Computed values

Task: estimate the HISS+SOC result for In3GaP2Sb2 in Pmm2.
Answer: volume per atom 28.0 Å³ per atom

Task: estimate the PET-OMAD-S (machine-learned potential) result for NbV2C2 in R-3m.
Answer: minimum optical phonon frequency ω_min at the Γ point (imaginary modes negative) 152.2 1/cm

Q: What does HSE06 hybrid DFT give for Zr3SiSe in Cmcm (under biaxial strain of +2.4% in the (001) plane)?
A: The minimum optical phonon frequency ω_min at the Γ point (imaginary modes negative) is 76.02 1/cm.

Q: What does r2SCAN meta-GGA give for YNbO4 in P2/c?
A: The minimum optical phonon frequency ω_min at the Γ point (imaginary modes negative) is 138.7 1/cm, the mean clamped-ion dielectric constant is 4.548 and the directionally averaged long-wavelength refractive index is 2.133.

Q: What does r2SCAN meta-GGA give for TlTeS in P1 (biaxially strained by +2.25% in the (001) plane, cell otherwise fixed)?
A: The minimum optical phonon frequency ω_min at the Γ point (imaginary modes negative) is 29.79 1/cm.

Q: What does MACE-MPA-0 (machine-learned potential) give for Cu2PbGeCl6 in R-3?
A: The volume per atom is 27.3 Å³ per atom.

Q: What does mBEEF give for LaYRu4 in F-43m (remark: doubtful: it includes the strain energy of another functional's geometry)?
A: The ΔEf is -0.19 eV per atom.

Q: What does PET-OMAD-S (machine-learned potential) give for ScZrSnC in P-6m2?
A: The volume per atom is 17.7 Å³ per atom.

Q: What does DFT (PBEsol) give for Pb3Si4Ge in Pm?
A: The bulk modulus K is 52 GPa.

Task: estimate the HSE06 hybrid DFT result for InGaAl2N4 in R-3m (biaxially strained by +2% in the (0001) plane, cell otherwise fixed).
Answer: computed minimum direct band gap 3.411 eV

Q: What does PET-OMAD-S (machine-learned potential) give for RbAlPH in P63mc (+3% biaxial strain in the (0001) plane, other dimensions held)?
A: The energy relative to the unstrained structure is 12.89 meV per atom and the direction-averaged in-plane stress σip (positive for tension) is 3.056 GPa.

Q: What does r2SCAN+rVV10 give for Cd2SnSiAsSb3 in P1?
A: The computed bandgap is 0.30 eV.

Task: estimate the HSE06 hybrid DFT result for Cd4SSe3 in Pm (under biaxial strain of +0.8% in the (001) plane).
Answer: volume per atom 28.3 Å³ per atom

Task: estimate the r2SCAN meta-GGA result for hexagonal-diamond Ge in P63/mmc.
Answer: volume per atom 22.8 Å³ per atom
Measurements on Ge (Fd-3m) find a volume of 22.63 Å³/atom (diffraction).

Task: estimate the DFT (PBEsol) result for L12 Fe3Pt (under biaxial strain of +3% in the (111) plane).
Answer: density of states N(E) averaged over approximately EF ± 0.2 eV 1.112 states/eV per atom, average Fermi velocity 2.993 10⁵ m/s, spin polarization near the Fermi level -53.98 %, largest atomic spin magnetic moment 2.742 μ_B, energy relative to the unstrained structure 19.54 meV per atom and direction-averaged in-plane stress σip (positive for tension) 7.478 GPa
In the lab, unstrained Fe3Pt (Pm-3m) shows an ordered moment of 2.7 μB (for Fe).

Q: What does r2SCAN+D3(BJ)-ATM+SOC give for Cd3Zn2Al in Cmmm?
A: The ΔEf is 0.15 eV per atom.